DFT results

When MoPAs in Cmc21 is calculated with DFT (LDA), the enthalpy of formation is -0.5 eV/atom.
We ran DFT (r2SCAN) on SrIrSi in P4/nmm and found that its ρλ along the c-axis is 16.19 10⁻¹⁶ Ω m².
We ran PET-OMAD-S (machine-learned potential) on TiSi in P4/mmm and found that its mean atomic volume is 14 Å³/atom.
When Sc4AuIn3 in P4/mmm is calculated with DFT (PBEsol), the bulk modulus B_0 is 82 GPa.
When TaF4 in Fmmm is calculated with rVV10 (remark: doubtful: it relaxed to a cell whose proportions differ from the given one's by over 8%), the average DOS within approximately ±0.4 eV of the Fermi level is 0.565 states/eV per atom and the highest Gamma-point phonon wavenumber of the calculated cell is 596.8 cm⁻¹.
When Ru6ZnGaSn4 in P6/mmm is calculated with PBEsol+DMFT, the calculated bandgap is 0.0 eV.
We ran HISS on BaMgS2 in Pnma and found that its calculated bandgap is 3.8 eV.
We ran rigid-ion Morse (force field) on rock-salt SrO in Fm-3m (at 4 GPa) and found that its mean atomic volume is 16 Å³/atom. Experimentally, SrO (Fm-3m) at ambient pressure has a volume of 17.19 Å³/atom (298 K, diffraction).
We ran MS-B86bl on CrRh4 in I4/mmm and found that its mean atomic volume is 13 Å³/atom.
When ZnCdSn3O8 in Cm (+0.5% uniaxial strain along [010]) is calculated with DFT (r2SCAN) (remark: without LO-TO splitting), the top zone-centre optical mode is 670 cm⁻¹.
We ran DFT (PBEsol) on Sn5GeSi3C3 in Cm (+2% biaxial strain in the (010) plane) and found that its minimum optical phonon frequency ω_min at the Γ point (imaginary modes negative) is 69.28 cm⁻¹.
When Na2CuPS4 in I-42m is calculated with mBJ, the directionally averaged hole effective mass (harmonic mean) is 3.673 m0.
We ran rVV10 on AsF3 in Pna21 (at 1.5 GPa) (remark: without LO-TO splitting) and found that its top zone-centre optical mode is 642 cm⁻¹.
When BaMnWO6 in P312 (-1% uniaxial strain along [11-20]) is calculated with DFT (PBEsol), the minimum optical phonon frequency ω_min at the Γ point (imaginary modes negative) is 64.81 cm⁻¹.
We ran PBE0 on CdZnS2 in P-4m2 and found that its calculated bandgap is 3.1 eV.
We ran hybrid DFT (HSE06) on TaTi3C2N2 in P4/mmm (on the lattice of HfTi3C2N2) and found that its calculated bandgap is 0.0 eV.
When CuSiAsS in R3m is calculated with HLE17, the directionally averaged hole effective mass (harmonic mean) is 0.461 m0.
We ran PBEsol+DMFT on LaCo2PbSi in I4mm and found that its largest long-lived d-shell local moment in the paramagnetic state is 0.246 μB, its max. instantaneous d moment is 1.424 μB and its ratio of the quasiparticle effective mass to the band mass is 1.345.
When CaTlSbBr2Cl4 in C2 is calculated with DFT (LDA), the calculated bandgap is 2.8 eV.
When VO2 in Fm-3m is calculated with PET-OMat-S (machine-learned potential) (remark: without LO-TO splitting), the top zone-centre optical mode is 542 cm⁻¹. When VO2 (low-temperature phase, P21/c) is measured, the highest zone-centre phonon is 710 cm⁻¹ (infrared-active, E perpendicular to a_m, infrared spectroscopy).
We ran DFT (r2SCAN) on Pt2NiGa in P4/mmm (+2.25% shear strain between [001] and [100]) and found that its net magnetic moment μ is 0.2 Bohr magnetons per atom.
We ran HISS on SbRh3 in Pm-3m (remark: without LO-TO splitting) and found that its top zone-centre optical mode is 256 cm⁻¹.
We ran SCAN+rVV10 on Sr3Mg2CoO6 in C2 (remark: doubtful: it includes the strain energy of another functional's geometry) and found that its ΔH_mix relative to SrMgO2 (P3121) and SrCoO2 (P3121) is -3.598 meV atom⁻¹.
We ran DFT (LDA) on WTe2 in R3m (-1.5% biaxial strain in the (0001) plane) and found that its strain energy E_s is 5.838 meV atom⁻¹ and its half-trace of the in-plane stress tensor (compression negative) is -2.589 GPa.